| Crystal | Symmetry | System | Method | Remark | Result | lab value |
|---|---|---|---|---|---|---|
| rhombohedral BaTiO3 | - | -1.2% biaxial strain in the (0001) plane | rigid-ion Morse (force field) | doubtful | lowest optical phonon at the zone centre (negative if imaginary) 190.6 cm⁻¹ | - |
| LaGaO3 | P6_3/mmc, #194 | - | PBE0@PBE | - | theoretical band gap 4.79 eV | LaGaO3 (Pnma): band gap 4.4 eV |
| Nb2CuAl | Pmmm, #47 | +2% biaxial strain in the (001) plane, other dimensions held | LAK | - | theoretical band gap 0.00 eV | - |
| SrCaZr2O6 | P4/mmm, #123 | - | DFT (PBE) | - | volume 14.3 Å³ per atom | - |
| ordered Mg0.875Zn0.125O | P2/m, #10 | -3% biaxial strain in the (010) plane | MACE-MPA-0+D3(BJ) (machine-learned potential) | - | energy relative to the unstrained cell 20.33 meV/atom; mean in-plane stress, positive in tension -12.08 GPa | - |
| rock-salt TmN | - | - | DFT (PBE) | not the ground state | density of states within about 0.2 eV of the Fermi level 4.918 states/eV per atom; mean Fermi velocity 0.606 10⁵ m/s; spin polarisation near the Fermi level -94.39 %; largest spin moment on one atom 1.713 μB | - |
| HfZrI8 | P2 | - | DFT-LDA | - | volume 36.5 Å³ per atom | - |
| FeCoPtNi | Pmmm, #47 | +5.4% shear strain between [001] and [010] | EAM (force field) | - | energy relative to the unstrained cell 9.378 meV/atom; shear stress 4.790 GPa | - |
| Bi3AsSe6 | - | sheet | DFT (PBE) | doubtful | electron affinity 5.14 eV | - |
| TiVGe | Pnma, #62 | - | DFT (PBE) | - | energy of formation -0.55 eV per atom | - |
| PbAl2HfO6 | Imm2, #44 | -3% biaxial strain in the (010) plane | DFT (PBE) | - | mean electron mass 1.14 electron masses | - |
| Sc3InAl2N6 | Cm, #8 | -1.5% biaxial strain in the (001) plane | r2SCAN+D3(BJ) | - | mean electronic relative permittivity 7.495; long-wavelength refractive index (mean over directions) 2.738 | - |